First-principles data

VN2S6 (R3), +0.75% biaxial strain in the (0001) plane; rVV10; lowest zone-centre optic mode frequency (negative when imaginary) 107.7 cm^-1
MgTiZn2 (Fm-3m); r²SCAN; density of states N(E) averaged over approximately EF ± 0.2 eV 0.469 states/eV per atom; avg. Fermi velocity vF 3.846 10⁵ m/s; direction-averaged Drude plasma frequency 3.773 eV; ρ0λ averaged over transport directions 16.62 10⁻¹⁶ Ω m²
Zr3Pt2PdZn3 (P-62m); r²SCAN; enthalpy of formation -0.83 eV atom⁻¹
In5GaAs2Bi4 (C2); GGA-PBEsol; density of states N(E) averaged over approximately EF ± 0.4 eV 0.113 states/eV per atom
BeZn3Se4 (I-42m); HSE; calculated minimum direct band gap 2.911 eV
ordered Ta2.5Nb0.5N5 (Amm2); GGA-PBEsol (remark: doubtful); one-third of the trace of the high-frequency dielectric tensor 11.40; direction-averaged n(0) 3.377
ScNbO4 (Pnc2); BLYP+U; calculated minimum direct band gap 3.426 eV [measured: ScNbO4 (monoclinic wolframite-type, P2/c): band gap 4.8 eV (powder, UV-vis diffuse reflectance)]
CuGa3As2Te2 (P-4m2); r²SCAN; average electron effective mass 0.04 m₀